First-principles data

Compound; Space group; Case; Method; Remark; Result; observed
ZnCdHgSe3; P3m1, #156; -; PET-OMat-S (machine-learned potential); -; lowest zone-center optical phonon frequency (negative if imaginary) 26.33 cm⁻¹; -
BiSbSe2; P3m1, #156; in the unit cell of BiSbTe2; vdW-DF-cx; -; calculated VBM–CBM gap 0.00 eV; -
LaBiAl2O6; P4_2/mcm, #132; P = 4 GPa; PBEsol; -; me* 0.45 m_e; -
Li3W4O12; Im-3m, #229; -; PET-OMAD-S (machine-learned potential); -; lowest zone-center optical phonon frequency (negative if imaginary) -186.6 cm⁻¹; -
Au4NiAgSn6; P3m1, #156; -; PET-OMat-S (machine-learned potential); -; mean atomic volume 22.7 A^3/atom; -
Pb2GeSe3; P3m1, #156; P3m1 ordering, 33% unlike pairs; PBEsol; -; mean atomic volume 26.0 A^3/atom; -
sodium iron arsenide; P4/nmm, #129; +1% [001] uniaxial strain; PBE; doubtful; "N(E) within ~0.2 eV of EF 0.510 states/eV per atom; E(ε) − E(0) 0.165 meV/atom; σ (uniaxial, tension positive) 0.409 GPa"; -
Al2NP; Cm; -; PET-OMAD-S (machine-learned potential); -; lowest zone-center optical phonon frequency (negative if imaginary) 106.1 cm⁻¹; -
Ta3CrSe8; -; sheet; r2SCAN; doubtful; magnetization M 0.14 μ_B/atom; -
Sc4Al3Ru; Im-3m, #229; -; optB86b-vdW; -; bulk elastic modulus 98 GPa; -
ordered Mg0.5Hg0.5Cl2; P-4m2, #115; -; GW (G0W0 from LDA); -; calculated VBM–CBM gap 4.17 eV; -
beta-indium monoselenide; -; -; PBE+D3(BJ); -; bulk elastic modulus 28 GPa; InSe (3-layer polytype, R3m): bulk modulus = 35 GPa (ultrasonic measurement)
BeZnSnGeP4; I-4, #82; strained +1.5% in shear between [001] and [110]; HSE06@PBE; -; calculated VBM–CBM gap 1.72 eV; -
ordered Ta0.2Nb0.8C; Amm2, #38; -; r2SCAN; -; N(E) within ~0.2 eV of EF 0.797 states/eV per atom; -
TiTaAl2; Amm2, #38; -1% (010) biaxial strain; PET-MAD-S 1.6 (machine-learned potential); -; mean atomic volume 16.1 A^3/atom; -
La3ScIn4; I4mm, #107; -; PBE; -; heat of formation -0.45 eV per atom; -